Simulation summary

When Ti<sub>3</sub>CoIr<sub>2</sub>Al<sub>6</sub> intermetallic (space group Cmmm) is calculated with r²SCAN, the density is 7.152 g/cm³, the mean distance to the nearest neighbour is 2.590 Å, the lattice constant a is 4.072 Å, the lattice constant b is 12.21 Å, the lattice constant c is 6.993 Å and the mean distance from Co to its 8 nearest neighbours is 2.521 Å. When sodium zinc iridium hydride (NaZnIrH<sub>6</sub>) (space group F-43m) is calculated with GGA-PBEsol, the lowest optical phonon at the zone centre (negative if imaginary) is -119.7 cm⁻¹, the mean electronic relative permittivity is 5.665, the long-wavelength refractive index (mean over directions) is 2.380 and the birefringence (extraordinary less ordinary index) is 0.000. When YRh2NiB (space group P4/mmm) is calculated with r²SCAN, the lowest optical phonon at the zone centre (negative if imaginary) is 92.74 cm⁻¹. We ran DFT-LDA on rubidium magnesium iodide (Rb<sub>2</sub>MgI<sub>4</sub>) (space group I4/mmm) and found that its mean electron effective mass is 0.40 electron masses. When Cd5S2Te3 (space group I-4m2) is calculated with GGA-PBEsol, the mean electron effective mass is 0.06 electron masses. We ran r²SCAN on ordered InAs<sub>0.8</sub>Sb<sub>0.2</sub> (space group I-4m2) (under uniaxial strain of +0.8% in the [001] direction) and found that its lattice constant a is 4.378 Å, its lattice constant c is 31.16 Å, its density is 5.536 g/cm³, its mean distance to the nearest neighbour is 2.674 Å, its shortest distance from Sb to its first shell of neighbours is 2.793 Å and its longest distance from Sb to its first shell of neighbours is 2.793 Å. We ran MACE-MPA-0 (machine-learned potential) on lanthanum bismuth aluminum oxide (LaBiAl<sub>2</sub>O<sub>6</sub>) (space group R3) (remark: without LO-TO splitting) and found that its highest zone-center phonon frequency is 705 cm⁻¹. When ScRbGeBr<sub>3</sub>Cl<sub>3</sub> (space group P1) is calculated with mBEEF (remark: doubtful), the hole mass (harmonic mean over directions) is 4.171 m_e. When CsRb2KS2 (space group P-4m2) (+2.4% uniaxial strain along [100]) is calculated with r²SCAN, the energy relative to the unstrained cell is 1.174 meV/atom and the uniaxial stress, positive in tension is 0.401 GPa. Experimentally, unstrained InSb (zincblende, F-43m) has a highest zone-centre phonon of 179.6 cm⁻¹ (300 K, polarized micro-Raman). We ran r²SCAN on wurtzite InSb (+5.4% [1-100]/[0001] shear strain) (remark: without LO-TO splitting) and found that its highest zone-center phonon frequency is 176 cm⁻¹. We ran GGA-PBEsol on K2MgTiTe4 (space group I-42m) and found that its calculated band gap is 1.1 eV. When ordered Ge<sub>0.25</sub>Si<sub>0.75</sub>C (space group P-4m2) (under uniaxial strain of +1.5% in the [001] direction) is calculated with HISS, the calculated smallest direct gap is 2.894 eV. We ran GGA-PBEsol on Cd2Zn2STe3 (space group Pm) and found that its lowest optical phonon at the zone centre (negative if imaginary) is 21.67 cm⁻¹. We ran GGA-PBEsol on Mo4Al3 (space group I4/mmm) and found that its bulk modulus is 190 GPa. We ran GGA-PBEsol on YHfNO2 (space group I212121) and found that its elastic Debye temperature is 394.0 K. We ran HSE on TiMo<sub>3</sub> intermetallic (space group P4/mmm) and found that its density of states within about 0.2 eV of the Fermi level is 0.666 states/eV per atom and its mean Fermi velocity is 6.205 10⁵ m/s.